Crystal  Symmetry  Case  Method  Calculated band gap [eV]  experimental value
PbSnSe2  P4/mmm, #123  -  BEEF-vdW  0.0  -
Cs2PbF2Cl2  I4/mmm, #139  -  HSE06  4.4  -
CaIn2O4  Fd-3m, #227  -  DSH+SOC  4.9  CaIn2O4 (Pnma): band gap = 3.2 eV (powder, approximate, RuO2-loaded photocatalyst)
Sr2Sb2O7 weberite  -  -0.8% biaxial strain in the (001) plane  r2SCAN+D4  2.4  unstrained Sr2Sb2O7 (Imma): band gap = 3.86 eV
Föppl-structure LiO  -  -1% biaxial strain in the (11-20) plane  HISS  5.7  unstrained LiO (P63/mmc): optical gap = 3.0 eV (powder, 295 K, UV/Vis diffuse reflectance)
LiScSSe  Cc  -  r2SCANh  3.3  -
MgZn4Se5  R3m  -  evGW0@PBEsol  2.6  -
monoclinic BaCO3  P21/m, #11  at 4 GPa  vdW-DF-cx  4.5  -
Ta2GaB  Cm  -  r²SCAN  0.0  -
Ta2ZrWC2  P3m1, #156  on the lattice of Ta2NbWC2  HSE06  0.0  -
ZnSiPSb  Cc, #9  -0.75% biaxial strain in the (001) plane  HSE06  1.5  -
tetragonal PbO  -  +1.6% uniaxial strain along [100]  HSE06  1.9  unstrained PbO (tetragonal alpha-PbO, P4/nmm): band gap = 1.9 eV (optical measurement)